AlB7N8 (Cmm2), -1.5% uniaxial strain along [100]
functional: MACE-MPA-0+D3(BJ) (machine-learned potential)
remark: doubtful: it relaxed to a cell whose proportions differ from the given one's by over 8%
volume: 10.3 Å³ per atom

Ba2 O9 Sr1 Zr3 (Pmm2)
functional: SevenNet-l3i5 (machine-learned potential)
volume: 15.2 Å³ per atom

V2SiN2S2 (P-6m2)
functional: PBE
volume: 11.7 Å³ per atom

β-Ga2O3 (C2/m), +3% biaxial strain in the (001) plane
functional: MACE-MPA-0 (machine-learned potential)
volume: 11.4 Å³ per atom
expt.: unstrained Ga2O3 (C2/m): volume 10.44 Å³/atom (273 K, diffraction)

VAl2 (I4/mmm)
functional: SevenNet-0 (machine-learned potential)
remark: not the ground state; doubtful: it relaxed to a cell whose proportions differ from the given one's by over 8%
volume: 14.7 Å³ per atom

cristobalite-type BPO4 (I-4), -1.5% uniaxial deformation along [110]
functional: MACE-MPA-0 (machine-learned potential)
volume: 10.9 Å³ per atom
expt.: unstrained BPO4 (I-4): volume 10.38 Å³/atom (diffraction)

Ge1 O6 Sr1 Te1 (P312)
functional: PBE
volume: 14.0 Å³ per atom
expt.: volume 13.34 Å³/atom (diffraction)

Au4C2Ge (R3m), at 3 GPa
functional: PBE
volume: 15.9 Å³ per atom

Ag1 W1 (Pm-3m), at a pressure of 8 GPa
functional: LDA
volume: 15.2 Å³ per atom

Ag4In2SnSb (Pmm2), at 4.5 GPa
functional: PBE
volume: 21.2 Å³ per atom

Li2PdO2 (Immm)
functional: PET-OMat-S (machine-learned potential)
volume: 10.6 Å³ per atom
expt.: volume 10.41 Å³/atom (diffraction)

TiMo2NbS8 (P3m1), -2% uniaxial strain along [1-100]
functional: optB88-vdW
volume: 18.7 Å³ per atom